First-principles data

1. B20 RuGe, +2% biaxial strain parallel to (111), zero out-of-plane strain: GW (G₀W₀@PBE) (remark: doubtful: the step to a band edge, which was taken from another method's bands, may not hold here) calculated bandgap energy 0.22 eV [measured: unstrained RuGe (B20 cubic, P213): band gap 0.15 eV (ceramic, electrical resistivity)]
2. Cl1 Nb1 P1 (No. 187): DFT-PBEsol calculated bandgap energy 0.00 eV
3. Al1 Ga3 O6 (No. 8): HSE06@PBE calculated bandgap energy 4.15 eV [measured: Al0.5Ga1.5O3 (alloy, monoclinic beta, C2/m): band gap 5.15 eV (film, XPS energy loss onset)]
4. Ge1 Ti1 (No. 216): HSE06+SOC calculated bandgap energy 0.62 eV
5. InGa2BP4 (P3m1): HSE06@PBE calculated bandgap energy 0.83 eV
6. Br1 Na1 O3 (No. 198): DFT-r2SCAN calculated bandgap energy 4.94 eV [measured: optical gap 4.85 eV (single crystal, fundamental absorption, indirect transitions, optical absorption)]
7. beta-BiI (No. 12), +4.5% equibiaxial strain in (001): DFT-HSE06 calculated bandgap energy 0.74 eV [measured: BiI (C2/m): band gap 0.12 eV (at 316 K, by angle-resolved photoemission, on a single crystal)]
8. Ga2Al3P5 (C2), on the lattice of Ga2Al3As5: HSE06@PBE calculated bandgap energy 2.47 eV
9. HfSnO4 (Cmmm), +3% biaxial strain in the (001) plane, other dimensions held: DFT (LDA) calculated bandgap energy 2.02 eV
10. Re1 S3 Se1 W1 (No. 156): DFT (LDA) calculated bandgap energy 0.00 eV
11. Pb2ZrTiO6 (R3m): GW (G₀W₀@PBE) calculated bandgap energy 3.88 eV
12. CoNiSi4 (P4/mmm): PW91 calculated bandgap energy 0.00 eV